Calculated properties

r2SCAN+U predicts that manganese dichloride in I-42d has a computed Eg^dir of 4.92 eV.
HSE06 predicts that Rb2BaSnTe4 in I-42m has a computed Eg^dir of 1.77 eV.
HSE06 predicts that CsLiTe in Cmce has a computed Eg^dir of 3.04 eV.
HSE06 gives CsAgBr2 in P4/nmm a computed Eg^dir of 3.62 eV.
HSE06 gives TlCuHfS3 in Cmcm a computed Eg^dir of 1.75 eV.
r2SCAN+rVV10 gives MnGeTe2 in Pmn21 a computed Eg^dir of 0.82 eV.
r2SCAN+rVV10 gives Co2I3Cl in I41/acd a computed Eg^dir of 1.60 eV.
As measured, Ag2BaSnS4 (I222) has a density of 5.003 g/cm³ (orthorhombic, single crystal, X-ray density). HSE06 predicts that Ag2BaSnS4 in I222 has a computed Eg^dir of 2.08 eV, a density of 4.85 g/cm^3 and an energy relative to competing phases of -48 meV atom⁻¹.
HSE06 gives Lu2AgF7 in C2/m a computed Eg^dir of 5.53 eV, a density of 7.83 g/cm^3 and an energy relative to competing phases of 72 meV atom⁻¹.
When CsSnBrCl2 (alloy, Pm-3m) is measured, the band gap is 2.42 eV (diffuse reflectance). HSE06 gives CsSnBrCl2 in P4/mmm a computed Eg^dir of 0.78 eV.
In the lab, CsCu2Br3 (Cmcm) shows an optical gap of 3.89 eV (powder, photoluminescence excitation peak at room temperature). HSE06 predicts that CsCu2Br3 in Cmcm has a computed Eg^dir of 3.10 eV.
r2SCAN+rVV10 gives Cs4AsI in P21/m a computed Eg^dir of 0.86 eV.